TlCuHfSe₃ (Cmcm) | HSE06 | calculated energy band gap 1.24 eV
Na2SnS3 (C2/m) | the study of doping limits (r2SCAN+rVV10, against HSE06's band edges) | p-type pinning energy relative to the VBM 0.69 eV | n-type dopability limit below the conduction-band minimum (CBM) -0.10 eV | lower of the two doping limits, each measured into the gap from its band edge -0.10 eV
BaLa₂Al₂Ge₂ (Imm2) | r²SCAN | formation energy from the elements -0.69 eV atom⁻¹
OsAl3 (P63/mmc) | PBE | density ρ 7.17 g/cc | signed distance to the hull of all other phases (positive above) 11 meV per atom | cohesive energy 5.11 eV atom⁻¹ | density of states at the Fermi energy 0.26 per eV per atom
Ca₆RuPt₂ (P6̄2m) | r²SCAN | density ρ 5.33 g/cc | signed distance to the hull of all other phases (positive above) 125 meV per atom | cohesive energy 3.80 eV atom⁻¹ | density of states at the Fermi energy 0.41 per eV per atom
ThCr2Si2-type LaCo₂Si₂ (I4/mmm) | r²SCAN | density ρ 6.41 g/cc | signed distance to the hull of all other phases (positive above) -67 meV per atom | cohesive energy 5.20 eV atom⁻¹ | density of states at the Fermi energy 0.58 per eV per atom
α-MoSi2 (I4/mmm), interstitial H | r²SCAN | interstitial hydrogen binding energy -1.50 eV | volume change on inserting one H atom 3.4 Å3 | M_tot(host cell + one H atom) − M_tot(host cell) 0.00 μB
+2% strained Ir(111) at 150 °C | PBE | mean d-band energy -2.31 eV | lowest ΔE for place exchange with the second layer 0.00 eV | E_ad of CO -1.94 eV | M–CO stretching frequency of atop CO 516 cm^-1 | C-O bond stretching frequency of CO in the on-top position 2044 cm^-1
CsCu₃O₂ (P2₁/m) | r2SCAN+rVV10 | average volume per atom 21.1 Å3/atom [lab value: CsCu3O2 (P-3m1): volume 21.65 Å³/atom (diffraction)]
Sn₂WO₅ (C2/m) | r2SCAN+rVV10 | magnetic moment per atom 0.00 μ_B/atom
Zr₃Mo₇S₁₈ (Cm) | r²SCAN | formation energy from the elements -1.16 eV atom⁻¹
LiSiBO4 (Pc) | DD-r2SCANH | calculated energy band gap 10.77 eV